rigid-ion Morse (force field) gives Li2NiZrO4 (space group C2/m) (-1.6% uniaxial strain along [010]) an energy relative to the unstrained cell of 2.120 meV/atom and a uniaxial stress, positive in tension of -4.213 GPa.

PBE predicts that PbFeO2 (space group P4/mmm) has a density of 8.560 g/cm³, a mean distance to the nearest neighbour of 2.138 Å, a lattice constant a of 3.893 Å, a lattice constant c of 3.776 Å and a mean distance from the Pb site to its 8 nearest neighbours of 2.712 Å.

PBE gives In3Sn (space group Cmmm) (+1.5% biaxial strain in the (010) plane) (remark: without LO-TO splitting) a highest zone-center phonon frequency of 101 cm⁻¹.

rSCAN gives Ni4HfZrSi4 (space group Cmmm) (-0.5% uniaxial strain along [010]) a density of states within about 0.2 eV of the Fermi level of 0.487 states/eV per atom.

PET-OMat-S+D3(BJ) (machine-learned potential) gives Y₂InN₃ (space group P3̄m1) a lowest optical phonon at the zone centre (negative if imaginary) of 102.3 cm⁻¹.

rev-vdW-DF2 predicts that Ge₄SSe₃ (space group Pm) (-1% (001) biaxial strain) has a calculated band gap of 0.6 eV. In the lab, GeS0.25Se0.75 (alloy, Pnma) shows a band gap of 1.27 eV (nanostructure, diffuse reflectance).

rev-vdW-DF2 predicts that WMo3O12 (space group Pm) has a formation energy of -2.1 eV per atom.

HSE06@PBE predicts that an atomically thin sheet of Hf₂S₃Se has a calculated band gap of 1.6 eV.

PBEsol predicts that Li₄NbCu₃O₈ (space group C2/m) (+4.5% (001) biaxial strain) (remark: doubtful) has a net magnetic moment of 0.2 μB per atom.

rigid-ion Morse (force field) gives Zr2GeSiO8 (space group I-4) (-3% biaxial strain in the (001) plane) an energy relative to the unstrained cell of 37.91 meV/atom and a mean in-plane stress, positive in tension of -20.61 GPa.

LDA predicts that L10 NiPt has a net magnetic moment of 0.3 μB per atom. In the lab, NiPt (disordered, Fm-3m) shows a saturation moment per atom of 0.25 μB (disordered, vibrating sample magnetometer).

HSE06 gives PbSrHf₂O₆ (space group P4mm) a calculated band gap of 4.4 eV.

PBE+D3(BJ) gives BiSc3SeTe5 (space group Cm) a hole mass (harmonic mean over directions) of 0.270 m_e.

PBE predicts that ScB₂N₃ (space group Cm) has a volume of 10 Å³ per atom.

PET-OMat-S (machine-learned potential) predicts that Ta5MoN6 (space group P-6m2) has an elastic constant C44 of 174.1 GPa, a Poisson's ratio (Hill average) of 0.251, a longitudinal speed of sound in a polycrystal of 6.668 km/s, a transverse speed of sound in a polycrystal of 3.844 km/s and an elastic Debye temperature of 574.4 K.

r2SCAN gives In₂GaAlN₄ (space group Pm) (+2% [010] uniaxial strain, lateral dimensions fixed) a calculated smallest direct gap of 0.981 eV.